Computed values

rhombohedral BSe (boron monoselenide) (R-3m, No. 166) (1.5 GPa) was studied in HSE06+D3(BJ), where its computed smallest valence-to-conduction band gap at the same k-point equals 3.847 eV. Within DD-RSH-CAM, trigonal LiMgNaSe2 (P3m1, No. 156) (keeping the NaLiMgS2 lattice) is found to have a computed smallest valence-to-conduction band gap at the same k-point of 4.288 eV. Within HLE17, CuNbO3 (C2/m) (+1.6% biaxial strain in the (001) plane) is found to have a computed smallest valence-to-conduction band gap at the same k-point of 1.217 eV. Experimentally, unstrained CuNbO3 (C2/m) has a smallest direct gap of 2.09 eV (powder, diffuse reflectance). Within hybrid DFT (HSE06), rhombohedral CdO6Sn2Zn (R3, No. 146) (keeping the CoZnSn2O6 lattice) is found to have a computed smallest valence-to-conduction band gap at the same k-point of 3.504 eV. trigonal AlGa2N3 (P-3m1, No. 164) was studied in DFT-PBEsol, where its computed smallest valence-to-conduction band gap at the same k-point equals 2.565 eV. In the lab, AlGa2N3 (alloy, P63mc) shows a band gap of 4.09 eV (film, photoluminescence peak). CaBePH (P3m1) was studied in r2SCAN0, where its computed smallest valence-to-conduction band gap at the same k-point equals 3.983 eV. Within HISS, hexagonal As2Ga3Sb (P63mc, No. 186) (keeping the Al3As2Sb lattice) is found to have a computed smallest valence-to-conduction band gap at the same k-point of 0.540 eV. Within r2SCAN+D3(BJ), trigonal CdGa2HfO6 (P-3m1, No. 164) is found to have a computed smallest valence-to-conduction band gap at the same k-point of 1.726 eV. 6H-zinc sulfide (4.5 GPa) was studied in r2SCANh, where its computed smallest valence-to-conduction band gap at the same k-point equals 3.683 eV. In the lab, ZnS (6H, P63mc) at ambient pressure shows a band gap of 3.84 eV. Within DFT (LDA), tetragonal C2CsCu (P4/mmm, No. 123) (keeping the RbCuC2 lattice) is found to have a computed smallest valence-to-conduction band gap at the same k-point of 1.214 eV. orthorhombic CdHg2Te4Zn (Pmm2, No. 25) was studied in hybrid DFT (HSE06), where its computed smallest valence-to-conduction band gap at the same k-point equals 0.768 eV and its hole conductivity effective mass (directional harmonic mean) equals 0.134 m_0. Within M06-SX, orthorhombic HgMgTe3Zn (Pmm2, No. 25) is found to have a computed smallest valence-to-conduction band gap at the same k-point of 1.606 eV. Within HISS, trigonal ordered Cd0.5Hg0.5S (P3m1, No. 156) is found to have a computed smallest valence-to-conduction band gap at the same k-point of 1.546 eV. zinc blende magnesium telluride ((001) biaxial strain, ε = -0.8%) was studied in DSH, where its computed smallest valence-to-conduction band gap at the same k-point equals 3.741 eV. Experimentally, unstrained MgTe (F-43m) has a band gap of 3.5 eV (quoted in the Experimental column of Table 1). rhombohedral boron nitride (uniaxial [11-20] strain of +1.5%) was studied in hybrid DFT (HSE06), where its computed smallest valence-to-conduction band gap at the same k-point equals 6.061 eV. When BN (hexagonal (h-BN), P63/mmc) is measured, the smallest direct gap is 6.45 eV (film, doped, 300 K, photocurrent excitation spectroscopy). Sc3SbSe2Te4 (R3m) was studied in vdW-DF-cx, where its computed smallest valence-to-conduction band gap at the same k-point equals 0.680 eV. Rb3AuI2 (I4/mmm) was studied in DFT-PBEsol, where its computed smallest valence-to-conduction band gap at the same k-point equals 2.999 eV. Within M11, Ag4S3O3 (P1) (at 2.5 GPa) (remark: doubtful) is found to have a computed smallest valence-to-conduction band gap at the same k-point of 5.271 eV. Within r2SCAN0, Cd3Mg3S5Te (P3m1) is found to have a computed smallest valence-to-conduction band gap at the same k-point of 1.990 eV. monoclinic Ga2HgS2Se2 (C2, No. 5) (2 GPa) was studied in hybrid DFT (HSE06), where its computed smallest valence-to-conduction band gap at the same k-point equals 2.236 eV. rhombohedral ordered Ga0.375Al0.625As (R3m, No. 160) (keeping the Ga3Al5P8 lattice) was studied in hybrid DFT (HSE06), where its computed smallest valence-to-conduction band gap at the same k-point equals 2.537 eV. Within DFT-PBEsol, monoclinic Ba4GeS4Se4Si (Pm, No. 6) is found to have a computed smallest valence-to-conduction band gap at the same k-point of 2.021 eV. Within RS-DDH, tetragonal CuS2Sc (P-421m, No. 113) is found to have a computed smallest valence-to-conduction band gap at the same k-point of 1.653 eV. In experiments on CuS2Sc (P3m1), the smallest direct gap is 2.3 eV (optical absorption). tetragonal ordered Ge0.375Si0.625 (P-4m2, No. 115) (biaxially strained by +3.6% in the (110) plane, cell otherwise fixed) was studied in HSE12s, where its computed smallest valence-to-conduction band gap at the same k-point equals 1.185 eV. orthorhombic AgLiS (Cmme, No. 67) was studied in DSH, where its computed smallest valence-to-conduction band gap at the same k-point equals 4.071 eV. Within hybrid DFT (HSE06), 15R-silicon carbide (R3m, No. 160) (20 GPa) is found to have a computed smallest valence-to-conduction band gap at the same k-point of 4.313 eV. When SiC (3C, F-43m) at ambient pressure is measured, the smallest direct gap is 6.0 eV (298 K). tetragonal Cd2GeP4Sn (I-4, No. 82) ((100) biaxial strain, ε = +1.2%) was studied in hybrid DFT (HSE06), where its computed smallest valence-to-conduction band gap at the same k-point equals 1.355 eV, its energy relative to the unstrained structure equals 2.115 meV/atom and its avg. in-plane stress (+ = tension) equals 1.165 GPa. tetragonal In2MgN4Zr (I-42m, No. 121) was studied in HSE12, where its computed smallest valence-to-conduction band gap at the same k-point equals 3.392 eV, its hole conductivity effective mass (directional harmonic mean) equals 1.491 m_0, its GH equals 55.27 GPa, its Hill Young's modulus EH equals 146.9 GPa, its single-crystal elastic constant C11 equals 183.4 GPa and its single-crystal elastic constant C12 equals 124.3 GPa. orthorhombic CdS3Zn2 (Imm2, No. 44) was studied in hybrid DFT (HSE06), where its computed smallest valence-to-conduction band gap at the same k-point equals 2.876 eV. rhombohedral RbRhSe2 (R3m, No. 160) was studied in hybrid DFT (HSE06), where its computed smallest valence-to-conduction band gap at the same k-point equals 2.018 eV. cubic ordered Sc0.75In0.25N (Pm-3m, No. 221) was studied in OFR2, where its computed smallest valence-to-conduction band gap at the same k-point equals 0.851 eV. Within DFT-PBEsol, zircon-type LuVO4 (I41/amd) is found to have a computed smallest valence-to-conduction band gap at the same k-point of 2.875 eV. Experimentally, it has a band gap of 3.87 eV (luminescence excitation spectra).